Calculations on FeCoPt (space group I4mm, no. 107) with DFT-PBE (remark: doubtful) yield a unit-cell parameter c of 10.42 angstrom.
With DFT-PBEsol, we obtain for Cu$_2$AuIn$_2$ (space group P3m1, no. 156) ((10$\bar{1}$0)-plane biaxial strain: +1%) a unit-cell parameter c of 5.333 angstrom, a volumetric mass density of 10.42 g/cc, an average nearest-neighbor distance ⟨d$_{NN}$⟩ of 2.601 angstrom, a shortest In–X distance (X in the first shell) of 2.528 angstrom, a maximum distance from In to its first-shell neighbors of 2.988 angstrom and a relative change in the (10$\bar{1}$0) interplanar spacing of -1.099 %.
With DFT-PBEsol, we obtain for tetragonal PtS ((100)-plane biaxial strain: +1.5%) a unit-cell parameter c of 6.161 angstrom, a volumetric mass density of 10.15 g/cc, an average nearest-neighbor distance ⟨d$_{NN}$⟩ of 2.318 angstrom, a shortest Pt–X distance (X in the first shell) of 2.314 angstrom, a maximum distance from Pt to its first-shell neighbors of 2.329 angstrom and a relative change in the (100) interplanar spacing of -1.453 %. Experimentally, unstrained PtS (cooperite, P42/mmc) has a = 3.47, c = 6.12 Å. Experimentally, unstrained PtS (tetragonal, P42/mmc) has a density of 10.25 g/cm³ (298 K).
With DFT-PBE, we obtain for GeSi$_9$ (space group R3m, no. 160) (-1% uniaxial deformation along [1$\bar{1}$00]) a unit-cell parameter c of 47.63 angstrom, a volumetric mass density of 2.624 g/cc, an average nearest-neighbor distance ⟨d$_{NN}$⟩ of 2.365 angstrom, a shortest Ge–X distance (X in the first shell) of 2.383 angstrom, a maximum distance from Ge to its first-shell neighbors of 2.422 angstrom and a mean transverse normal strain of 0.205 %.
Calculations on KPtS$_6$I (space group P312, no. 149) ((10$\bar{1}$0)-plane biaxial strain: -0.75%) with DFT-PBEsol yield a unit-cell parameter c of 7.340 angstrom, a volumetric mass density of 3.835 g/cc, an average nearest-neighbor distance ⟨d$_{NN}$⟩ of 2.452 angstrom, a shortest Pt–X distance (X in the first shell) of 2.343 angstrom, a maximum distance from Pt to its first-shell neighbors of 2.346 angstrom and a relative change in the (10$\bar{1}$0) interplanar spacing of 0.631 %.
With DFT-PBEsol, we obtain for Ga$_2$CS (space group P3m1, no. 156) ((10$\bar{1}$0)-plane biaxial strain: +1.2%) a unit-cell parameter c of 6.208 angstrom, a volumetric mass density of 4.602 g/cc and a relative change in the (10$\bar{1}$0) interplanar spacing of -0.564 %.
Calculations on beta-Si$_3$N$_4$ (space group P6$_3$/m, no. 176) (+2.4% uniaxial deformation along [11$\bar{2}$0]) with DFT-PBEsol yield a unit-cell parameter c of 2.904 angstrom, a volumetric mass density of 3.142 g/cc, an average nearest-neighbor distance ⟨d$_{NN}$⟩ of 1.741 angstrom, a shortest N–X distance (X in the first shell) of 1.737 angstrom, a maximum distance from N to its first-shell neighbors of 1.755 angstrom and a mean transverse normal strain of -0.654 %. As measured, unstrained Si3N4 (β, P63/m) has a = 7.595, c = 2.902 Å (X-ray diffraction) and a density of 3.194 g/cm³ (theoretical density from lattice constants).
Calculations on SbFeO$_3$ (space group R3m, no. 160) (+1.5% uniaxial deformation along [1$\bar{1}$00]) with DFT (LDA) yield a unit-cell parameter c of 6.714 angstrom, a volumetric mass density of 6.657 g/cc, an average nearest-neighbor distance ⟨d$_{NN}$⟩ of 1.929 angstrom, a shortest O–X distance (X in the first shell) of 1.884 angstrom, a maximum distance from O to its first-shell neighbors of 2.091 angstrom and a mean transverse normal strain of -0.444 %.
Calculations on CuAl3 (space group R-3m) (+0.5% biaxial strain in the (11-20) plane) with DFT-PBE yield a unit-cell parameter c of 26.28 angstrom, a volumetric mass density of 3.942 g/cc, an average nearest-neighbor distance ⟨d$_{NN}$⟩ of 2.664 angstrom, a shortest Cu–X distance (X in the first shell) of 2.613 angstrom and a maximum distance from Cu to its first-shell neighbors of 2.840 angstrom.
With DFT-PBE, we obtain for Co$_3$Au$_3$O$_8$ (space group R32, no. 155) (remark: doubtful) a unit-cell parameter c of 9.657 angstrom.
With DFT (LDA), we obtain for Au$_2$HgPb (space group P$\bar{6}$m2, no. 187) (under 0.5 GPa pressure) (remark: doubtful) a unit-cell parameter c of 16.57 angstrom.
Calculations on HfTi$_4$N$_5$ (space group I4/m, no. 87) (-0.8% uniaxial deformation along [100]) with DFT-PBE yield a unit-cell parameter c of 4.334 angstrom, a volumetric mass density of 7.281 g/cc, an average nearest-neighbor distance ⟨d$_{NN}$⟩ of 2.108 angstrom, a shortest N–X distance (X in the first shell) of 2.087 angstrom, a maximum distance from N to its first-shell neighbors of 2.191 angstrom and a mean transverse normal strain of 0.163 %.
Calculations on NaMgAs (space group P4/nmm, no. 129) (-1% uniaxial deformation along [100]) with DFT (r2SCAN) yield a unit-cell parameter c of 7.128 angstrom, a volumetric mass density of 2.978 g/cc, an average nearest-neighbor distance ⟨d$_{NN}$⟩ of 2.769 angstrom, a shortest Mg–X distance (X in the first shell) of 2.669 angstrom, a maximum distance from Mg to its first-shell neighbors of 2.682 angstrom and a mean transverse normal strain of 0.145 %. As measured, unstrained NaMgAs (P4/nmm) has a = 4.422, c = 7.138 Å (diffraction).
Calculations on BiTaTe$_4$ (space group P$\bar{6}$m2, no. 187) (-0.75% uniaxial deformation along [11$\bar{2}$0]) with rev-vdW-DF2 yield a unit-cell parameter c of 14.72 angstrom, a volumetric mass density of 8.339 g/cc, an average nearest-neighbor distance ⟨d$_{NN}$⟩ of 2.977 angstrom, a shortest Bi–X distance (X in the first shell) of 3.135 angstrom, a maximum distance from Bi to its first-shell neighbors of 3.138 angstrom and a mean transverse normal strain of 0.183 %.
Calculations on InGaNAs (space group R3m, no. 160) ((11$\bar{2}$0)-plane biaxial strain: -1%) with DFT (LDA) yield a unit-cell parameter c of 19.38 angstrom, a volumetric mass density of 6.293 g/cc, an average nearest-neighbor distance ⟨d$_{NN}$⟩ of 2.197 angstrom, a shortest As–X distance (X in the first shell) of 2.452 angstrom, a maximum distance from As to its first-shell neighbors of 2.518 angstrom and a relative change in the (11$\bar{2}$0) interplanar spacing of 1.034 %.
Calculations on InGa$_6$As$_7$ (space group R3m, no. 160) ((11$\bar{2}$0)-plane biaxial strain: -1.6%) with DFT-PBEsol yield a unit-cell parameter c of 68.38 angstrom, a volumetric mass density of 5.468 g/cc, an average nearest-neighbor distance ⟨d$_{NN}$⟩ of 2.434 angstrom, a shortest As–X distance (X in the first shell) of 2.413 angstrom, a maximum distance from As to its first-shell neighbors of 2.596 angstrom and a relative change in the (11$\bar{2}$0) interplanar spacing of 0.998 %.